Simulation summary

[GGA-PBEsol] LaYO3 (P3m1), (11-20) surface, 7.6 Å film: calculated smallest valence-to-conduction band gap at the same k-point = 3.186 eV
[PBE+D3(BJ)] ordered AlAs0.2Sb0.8 (R3m), (11-20) facet, 4.3 Å thick: conduction band minimum below the vacuum level = 3.50 eV
[r²SCAN] NaNO2 (Imm2), (100) surface, 7.1 Å film: calculated energy gap = 2.79 eV; vs experiment: bulk NaNO2 (Imm2): optical gap = 3.14 eV (293 K)
[GGA-PBE] zinc-blende GaP (F-43m), Se substituting for P, 1/16 substitution: lattice constant a = 5.537 Å, average of the 4 shortest interatomic distances from the doping site = 2.564 Å, volume change per atom = 1.867 %
[GGA-PBE] CoNiSi4 (R-3m): electronic density of states near the Fermi level (within about 0.2 eV) = 0.191 states/eV per atom
[GGA-PBE] ordered W0.5Mo0.5SeTe (P3m1), Bi substituting for Te (next to 3 W), 1/8 substitution (remark: doubtful): total spin magnetic moment of the cell = 0.323 μ_B, maximum spin magnetic moment on a single atom = 0.059 μ_B
[GGA-PBE] ScInO3 (R3c), neutral O vacancy, 40-atom cell, from the pure elements (remark: doubtful: it includes the strain energy of another functional's geometry): ΔEf = 4.19 eV
[GGA-PBE] SiGe4C3 (P-43m): maximum zone-centre phonon frequency ω_max of the modelled cell = 602.4 cm-1, alloy formation enthalpy from the P-43m parent compounds Si5C3 and Ge5C3 = 48.46 meV/atom
[PBE+D3(BJ)] gallium sulfide (GaS) (P6_3mc), freestanding sheet, N = 3 layers (remark: doubtful): height difference Δz between the highest and lowest atoms = 20.01 Å
[SevenNet-l3i5 (machine-learned potential)] Zn2InGaAl2O8 (C2/m): modulus of rigidity (Hill average) = 77.47 GPa, Young's modulus E in the Hill approximation = 201.4 GPa, maximum zone-centre phonon frequency ω_max of the modelled cell = 654.2 cm-1, alloy formation enthalpy from the Imma parent compounds ZnInAlO4 and ZnGaAlO4 = 6.264 meV/atom, ν (Hill average) = 0.300, longitudinal acoustic velocity (polycrystalline average) = 7.069 km s⁻¹
[PET-OMAD-S+D3(BJ) (machine-learned potential)] ordered InSe0.5S0.5 (R3m): cell volume per atom = 25.9 Å³/atom
[GGA-PBEsol] Li2PbTa2O7 (I4/mmm), Zn substituting for Li, 1 in 4: lattice constant a = 3.982 Å, c lattice constant = 18.02 Å, average of the 4 shortest interatomic distances from the doping site = 2.007 Å, volume change per atom = 0.620 %
[GGA-PBE] Ta4CN2 (I4/mmm): electronic density of states near the Fermi level (within about 0.4 eV) = 0.425 states/eV per atom
[HSE06@PBE] Si4H, freestanding sheet, bromine replacing the outermost hydrogen: ionization energy = 5.74 eV
[GGA-PBE] BiSc3Se2Te4, freestanding sheet (remark: doubtful): ionization energy = 5.71 eV
[r²SCAN] strontium aluminum germanide (SrAlGe) (P-6m2), (11-20) facet, 8.7 Å thick (remark: doubtful: it includes the strain energy of another functional's geometry): E_surf = 0.87 J m⁻²
[GGA-PBEsol] NiAs-type SnCu (P6_3/mmc), (10-10) facet, 3.6 Å thick: work function φ = 4.34 eV
[GGA-PBEsol] tetragonal WSi2 (I4/mmm): electronic density of states near the Fermi level (within about 0.4 eV) = 0.138 states/eV per atom
[GGA-PBE] yttrium scandium aluminum nitride (YSc2Al2N5) (C2/m), neutral Al vacancy, 30 atoms/cell (remark: doubtful: the moment doesn't fit the electron count, so bands are partly filled on this k-mesh): total spin magnetic moment of the cell = 0.570 μ_B, maximum spin magnetic moment on a single atom = 0.143 μ_B
[r²SCAN] sodium aluminum oxide (Na7Al3O8) (P-1), neutral interstitial Li, 36 atoms/cell: maximum atomic displacement in the host lattice = 1.438 Å
[GGA-PBEsol] sodium tin sulfide (NaSnS2) (R-3m), (11-20) facet, 3.8 Å thick: average nearest-neighbor distance = 2.527 Å, height difference between the highest and lowest nuclei in the film = 1.888 Å, smallest interatomic separation = 2.450 Å
[DFT-LDA] tin oxide (SnO) (Pmn2_1) (remark: doubtful: it relaxed to a cell whose proportions differ from the given one's by over 8%): cell volume per atom = 17.0 Å³/atom; vs experiment: SnO (P4/nmm): volume = 18.13 Å³/atom (296 K, diffraction)
[GGA-PBE] ordered ZnS0.6Se0.2Te0.2 (Imm2): bulk elastic modulus = 61 GPa
[PET-OMat-S (machine-learned potential)] NbWMo (Cmcm), (001) surface, 9.1 Å film: E_surf = 2.76 J m⁻²